Formula & Space group & Case & Theory & Remark & Result & measured \\
\hline
GaRh2Ti & P4/mmm, tetragonal & - & SOGGA & - & volume 13.8 Å³ per atom & - \\
MnNb4 & I4/m, tetragonal & +3% biaxial strain in the (001) plane & r²SCAN & without LO-TO splitting & highest optical phonon frequency at Γ 239 cm-1 & - \\
FHLi2 & C2/m, monoclinic & - & GGA-PBEsol & - & harmonic average of the effective mass of holes over crystal directions 1.407 m0; polycrystalline shear modulus in the Voigt-Reuss-Hill approximation 46.81 GPa; Hill-averaged Young's modulus 108.3 GPa; maximum zone-centre vibrational frequency of the computational cell 1005 cm-1; excess enthalpy over a mechanical mixture of Fm-3m LiF and Fm-3m LiH 21.15 meV/atom; ν_VRH 0.157 & - \\
MoRuTaV & P4mm, tetragonal & - & DFT-LDA & - & formation energy from the elements -0.27 eV atom⁻¹ & - \\
GaVZr & P4/nmm, tetragonal & - & GGA-PBEsol & - & formation energy from the elements -0.41 eV atom⁻¹ & - \\
C4GeSi4Sn & Cm, monoclinic & - & r²SCAN+SOC & - & near-Fermi-level density of states (DOS, window half-width ≈ 0.2 eV) 0.079 states/eV per atom & - \\
TiRh & Cmcm & - & r²SCAN & - & volume 14.7 Å³ per atom & TiRh (P4/mmm): volume 14.60 Å³/atom (diffraction) \\
Ga2PdV & P4/mmm, tetragonal & - & r²SCAN-L & - & volume 14.3 Å³ per atom & - \\
Al2Cu2SSeTe2 & C2, monoclinic & +1.5% uniaxial strain along [010] & GGA-PBEsol & - & volume 23.1 Å³ per atom & - \\
rock-salt GaN & Fm-3m & - & HSE & - & calculated minimum direct band gap 4.113 eV & GaN (wurtzite, P63mc): band gap 3.39 eV (298 K) \\
ThCr2Si2-type As2LaNi2 & - & -1.5% biaxial strain in the (001) plane & r²SCAN & - & lowest zone-centre optic mode frequency (negative when imaginary) 26.25 cm-1 & - \\
AlGe2PdSr & I-4m2, tetragonal & - & r²SCAN & - & near-Fermi-level density of states (DOS, window half-width ≈ 0.2 eV) 0.228 states/eV per atom; direction-averaged Drude plasma frequency 4.310 eV; intraband plasma energy for polarisation parallel to the basal plane 4.666 eV; free-carrier plasma energy in the c direction 3.491 eV; bulk resistivity × MFP, directional mean 21.33 10⁻¹⁶ Ω m²; (ρλ)_ab 18.66 10⁻¹⁶ Ω m² & - \\